Ge2AsP in No. 38, 1 + 1 superlattice; r2SCAN meta-GGA; density: 5.450 g/cm³; mean distance to the nearest neighbour: 2.437 Å; lattice constant a: 5.087 Å; lattice constant b: 5.149 Å; lattice constant c: 5.843 Å; mean distance from P to its 5 nearest neighbours: 2.560 Å
ZrTiGe2O8 in No. 13, 2 + 2 superlattice; MS2; hole mass (harmonic mean over directions): 1.817 m_e
TaCoMo in No. 74, 1 + 1 superlattice; PET-OMat-S (machine-learned potential); elastic Debye temperature: 338.9 K
VMoC2 in No. 156, 2 + 2 superlattice; rSCAN (remark: doubtful: it includes the strain energy of another functional's geometry); formation energy: -0.18 eV/atom
Cu10AlIn in No. 189, 1 + 1 superlattice; r2SCAN+rVV10; density of states within about 0.4 eV of the Fermi level: 0.270 states/eV per atom
NaSrZnBi in F-43m; r2SCAN meta-GGA; hole mass (harmonic mean over directions): 0.201 m_e
Sn in P6/mmm; r2SCAN meta-GGA; density of states within about 0.4 eV of the Fermi level: 0.455 states/eV per atom
B1 tantalum(IV) carbide; GGA-PBEsol; Poisson's ratio (Hill average): 0.226; longitudinal speed of sound in a polycrystal: 6.690 km/s; transverse speed of sound in a polycrystal: 3.980 km/s; elastic Debye temperature: 591.0 K; vs observed: Poisson's ratio 0.24 (experiment of Brown et al. 1966), Debye temperature 573 K (from elastic constants, per gram-atom basis, average or preferred value)
tantalum monoarsenide (TaAs) in No. 62; HSE06 hybrid DFT; density of states within about 0.4 eV of the Fermi level: 0.304 states/eV per atom
BaSrAu3Al4As in No. 25, 1 + 1 superlattice; GGA-PBEsol; formation energy: -0.63 eV/atom
HfNi2Si2 in No. 139; GGA-PBEsol; volume: 13.2 Å³/atom
Sr4AgAuO4F2 in No. 12; mBJ (remark: doubtful); mean electron effective mass: 1.92 m_e
Ga2AsSb in R-3m; r2SCAN meta-GGA (remark: doubtful: it includes the strain energy of another functional's geometry); formation energy: 0.01 eV/atom
BaScN3 in No. 221; HSE06 hybrid DFT; calculated band gap: 0.00 eV
PdCu3 in I4/mmm; v2-sregTM; calculated band gap: 0.00 eV; vs observed: PdCu3 (Fm-3m): band gap 0 eV (a metal, no gap)
AgAu in No. 51, 3 + 3 superlattice; SevenNet-l3i5 (machine-learned potential); volume: 18.1 Å³/atom
Co4LiGaGe2 in No. 123, 1 + 1 superlattice; PET-OMat-S (machine-learned potential); shear modulus (Hill average): 67.45 GPa; Young's modulus (Hill average): 177.3 GPa; Poisson's ratio (Hill average): 0.314; longitudinal speed of sound in a polycrystal: 5.500 km/s; transverse speed of sound in a polycrystal: 2.864 km/s; elastic Debye temperature: 422.1 K
SrCaPt4Sb4 in No. 99, 1 + 1 superlattice; r2SCAN meta-GGA; density of states within about 0.4 eV of the Fermi level: 0.450 states/eV per atom
ZrSnO4 in No. 65, 1 + 1 superlattice; HSE06 hybrid DFT; mean electron effective mass: 0.39 m_e
Nb2Ir2SiGe in No. 187; HSE06 hybrid DFT (remark: doubtful: it includes the strain energy of another functional's geometry); formation energy: -0.80 eV/atom
LaCN2Cl in No. 11; r2SCAN meta-GGA (remark: doubtful); hole mass (harmonic mean over directions): 3.681 m_e
RbCsKCu3P2 in No. 160, 1 + 1 superlattice; HSE06 hybrid DFT; hole mass (harmonic mean over directions): 1.068 m_e
RbZnAs in No. 194; DFT-LDA; formation energy: -0.45 eV/atom
PrNi2In in No. 51; HISS; density of states within about 0.4 eV of the Fermi level: 0.387 states/eV per atom; spin polarisation near the Fermi level: 10.69 %; largest spin moment on one atom: 1.992 μB
LaScAl2O6 in P4/mmm, 1 + 1 superlattice; GGA-PBEsol; elastic Debye temperature: 738.0 K
CuAgAl2O4 in No. 166, 1 + 1 superlattice; SCAN+rVV10 (remark: doubtful: it includes the strain energy of another functional's geometry); formation energy: -2.35 eV/atom
PdCd4Au2 in No. 115; PET-MAD-S 1.6 (machine-learned potential); bulk modulus: 85 GPa
CoNiCuAl3 in Pmmm, 1 + 1 superlattice; r2SCAN meta-GGA; density of states within about 0.4 eV of the Fermi level: 0.338 states/eV per atom; spin polarisation near the Fermi level: -12.07 %; largest spin moment on one atom: 0.876 μB
ZrTaSiGe3 in No. 25, 2 + 2 superlattice; r2SCAN meta-GGA; formation energy: -0.24 eV/atom
PbMgSeTe in No. 186; HSE06 hybrid DFT; density: 5.629 g/cm³; mean distance to the nearest neighbour: 2.771 Å; lattice constant a: 4.275 Å; lattice constant c: 16.33 Å; mean distance from Pb to its 3 nearest neighbours: 3.012 Å
BaPb2 in No. 164; vdW-DF2; volume: 42.5 Å³/atom
W4BC in No. 13, 1 + 1 superlattice; GGA-PBEsol; formation energy: -0.11 eV/atom